Calculations on MgAl4Sb5 (magnesium aluminum antimonide) (I-4) with r2SCAN meta-GGA yield a ΔH_f of -0.2 eV atom⁻¹.
With r2SCAN meta-GGA, we obtain for Ba2PbTiO6 (barium lead titanium oxide) (Pm) a density of 7.23 g cm⁻³, an E_compound − E_competing phases of 20 meV atom⁻¹ and an atomisation energy per atom of 5.50 eV atom⁻¹.
Calculations on Mg11V10O21 (magnesium vanadium oxide) (Cm) with r2SCAN meta-GGA yield a magnetic moment per atom of 0.0 μ_B/atom.
Calculations on LaTiN2 (lanthanum titanium nitride) (P4/nmm) with r2SCAN meta-GGA yield a density of 6.21 g cm⁻³, an E_compound − E_competing phases of 56 meV atom⁻¹, an atomisation energy per atom of 6.23 eV atom⁻¹ and a D(E_F) of 0.33 per eV per atom.
With r2SCAN meta-GGA, we obtain for the (210) face of Ag4SO4Te (P213) a specific surface energy of 0.4 J/m2.
With r2SCAN+rVV10, we obtain for Ir8Sr3NaKSi8 (P4/nmm) a cell volume per atom of 19 Å³/atom.
Calculations on the (130) face of Zr3NiN (zirconium nickel nitride) (Cmcm) (non-spin-polarized) with r2SCAN meta-GGA yield a work function of 3.7 eV.
Calculations on the Na-Ir-Bi compound NaIrBi (I4/mmm) with r2SCAN+rVV10 yield a density of 10.63 g cm⁻³, an E_compound − E_competing phases of 230 meV atom⁻¹, an atomisation energy per atom of 3.79 eV atom⁻¹ and a D(E_F) of 0.41 per eV per atom.
With HSEsol, we obtain for Be11NiSe12 (beryllium nickel selenide) (Fdd2) a theoretical energy band gap of 1.0 eV.
Calculations on GeV2O6 (P42/mnm) with r2SCAN+U yield a density of 5.18 g cm⁻³ and an E_compound − E_competing phases of 2 meV atom⁻¹.
With r2SCAN meta-GGA, we obtain for ZrMnSi (zirconium manganese silicide) (P4/nmm) a bulk modulus of 129 GPa.
Calculations on the (0001) face of Ta2In2C (tantalum indium carbide) (P63/mmc) (slab: large) with r2SCAN meta-GGA yield an adsorption energy of CO calculated with the r²SCAN functional of -0.44 eV.
With r2SCAN meta-GGA, we obtain for the (01-12) face of Cu3Si2 (copper silicide) (R-3m) a specific surface energy of 1.0 J/m2.
Calculations on BeSi4O9 (Ccc2) with r2SCAN meta-GGA yield a ΔH_f of -3.0 eV atom⁻¹.
Calculations on CrNbSe5 (chromium niobium selenide) (P21/m) with r2SCAN+rVV10 yield an exfoliation energy (E_exf) of 27.4 meV/Å^2 and an exfoliation energy excluding the vdW contribution of 8.6 meV/Å^2.
With r2SCAN meta-GGA, we obtain for LaMoO5 (P21/c) a ΔH_f of -2.6 eV atom⁻¹.
With r2SCAN meta-GGA, we obtain for Hg2Al2S5 (mercury aluminum sulfide) (C2) a magnetic moment per atom of 0.0 μ_B/atom.
With r2SCAN+rVV10, we obtain for 2H-niobium(IV) selenide a barrier height for layer gliding of 1.86 meV/Å^2 and an energy barrier for interlayer sliding at the more resistant gap if two exist of 1.86 meV/Å^2.
With r2SCAN meta-GGA, we obtain for PtSi2 (platinum silicide) (Fm-3m) a bulk modulus of 168 GPa.
With r2SCANh, we obtain for PaCu24As7S32 (P-42m) a cell volume per atom of 18 Å³/atom.
Calculations on Ag7CdZnGa7Te4S12 (P1) (no spin) with r2SCAN meta-GGA yield a cell volume per atom of 24 Å³/atom.
With HSE06 hybrid DFT, we obtain for Cs2Cu2TiGeO6 (P2/c) a theoretical smallest direct gap of 2.81 eV and a theoretical SOC-corrected band gap of 2.56 eV.
With r2SCAN meta-GGA, we obtain for YAlO3 (yttrium monoaluminate) (R-3c) a cell volume per atom of 10 Å³/atom. As measured, YAlO3 (P63/mmc) has a volume of 12.34 Å³/atom (diffraction).
With r2SCAN meta-GGA, we obtain for La3GeC (Pnma) a density of 6.17 g cm⁻³, an atomisation energy per atom of 5.18 eV atom⁻¹ and a D(E_F) of 0.732 per eV per atom.